LDA predicts that CoPtPdNi [No. 47] has a net magnetic moment μ of 0.84 Bohr magnetons per atom.
HSE03 predicts that ZrPtSi [No. 216] (-1.5% equibiaxial strain in (001)) has a theoretical band gap E_g of 1.52 eV.
PET-OMAD-S (machine-learned potential) predicts that lithium hydride [No. 225] (+2% biaxial strain parallel to (001), zero out-of-plane strain) has an elastic strain energy of 2.183 meV atom⁻¹ and an average in-plane normal stress (+ tensile, − compressive) of 2.133 GPa.
PET-OMat-S (machine-learned potential) gives IrRh [P4/mmm] a V/N of 14.3 Å³ per atom.
LDA gives 21R-silicon carbide (+1% strain applied along the [0001] axis) a theoretical band gap E_g of 1.85 eV. In the lab, unstrained SiC (21R, R3m) shows a band gap of 2.86 eV (4.2 K, indirect, exciton gap (exciton binding energy not added)).
HSE06@PBE predicts that Al4MgZnO8 [No. 216] (+2% biaxial strain parallel to (111), zero out-of-plane strain) has a theoretical band gap E_g of 5.67 eV.
SevenNet-0 (machine-learned potential) predicts that TiWO5 [No. 38] has a V/N of 13.4 Å³ per atom.
PBEsol gives Na6SbBi [P-6m2] (+2% uniaxial strain along [0001]) an a-axis lattice constant of 5.350 Å, a unit-cell edge length c of 9.721 Å, a ρ_calc of 3.229 g/cm3, an average nearest-neighbour interatomic distance of 3.148 Å, a shortest Bi–X distance (X in the first shell) of 3.089 Å and a first-shell Bi bond distance (max.) of 3.503 Å.
PBEsol gives MgZn5O6 [P3m1] (+3% uniaxial strain along [1-100]) a m_e* of 0.17 m₀.
MACE-MPA-0 (machine-learned potential) gives zinc silicon nitride [No. 160] a C44 of 68.48 GPa.
PBE predicts that marcasite-type iron diselenide [No. 58] (-1.5% strain applied along the [001] axis) (remark: doubtful) has a V/N of 16.6 Å³ per atom. Measurements on unstrained FeSe2 (Pnnm) find a volume of 16.52 Å³/atom (198 K, diffraction).
PBE predicts that alpha-quartz germanium oxide has a theoretical E_g^dir of 3.175 eV. Experiment gives it a band gap of 6.6 eV (hexagonal, quartz type).
r²SCAN gives Hf3Co3GeSi2 [P-6] a theoretical band gap E_g of 0.00 eV.
PBEsol gives Ca2In2O5 [No. 25] an incompressibility of 93 GPa.
PBE gives disilicon carbide [No. 156] a D(E) averaged from about 0.4 eV below to about 0.4 eV above E_F of 0.151 states/eV per atom.
PBEsol gives Sr2BN2I [R-3m] a ρ_calc of 4.144 g/cm3, an average nearest-neighbour interatomic distance of 2.086 Å, an a-axis lattice constant of 4.136 Å, a unit-cell edge length c of 27.67 Å and an avg. NN distance at the I site (6 neighbors) of 3.441 Å. In the lab, Sr2BN2I (monoclinic) shows a density of 3.936 g/cm³ (calculated from X-ray cell).
GW (G₀W₀@PBE) predicts that W2Mo2S5Se3 [No. 6] has a theoretical band gap E_g of 1.17 eV.
LAK gives NiPdSi2 [No. 4] a D(E) averaged from about 0.2 eV below to about 0.2 eV above E_F of 0.265 states/eV per atom.
PET-OMat-S (machine-learned potential) gives LiAuCl2 [No. 123] a V/N of 18.9 Å³ per atom.
GFN1-xTB (tight binding) predicts that SiGe [No. 187] (+1.6% equibiaxial strain in (0001)) has an elastic strain energy of 5.751 meV atom⁻¹ and an average in-plane normal stress (+ tensile, − compressive) of 2.420 GPa.
r2SCAN+D3(BJ) predicts that Mo4SSe7 [No. 156] (+2% biaxial strain parallel to (0001), zero out-of-plane strain) has a hole eff. mass (directional harmonic avg.) of 0.971 m₀, an elastic strain energy of 11.03 meV atom⁻¹ and an average in-plane normal stress (+ tensile, − compressive) of 4.422 GPa.
PBEsol gives RuRhAl2 [Fm-3m] a C44 of 126.5 GPa, a Drude plasma energy ħω_p averaged over directions of 6.318 eV, a ρ_0λ averaged over transport directions of 10.78 10⁻¹⁶ Ω m², a Hill-averaged Poisson ratio of 0.256, a polycrystalline P-wave velocity of 6.894 km s⁻¹ and a polycrystalline transverse sound velocity of 3.947 km s⁻¹.
SCAN gives PbGe2SiO8 [No. 3] a m_e* of 0.19 m₀.
PBEsol gives SnPbS2 [No. 227] a formation enthalpy of -0.50 eV/atom.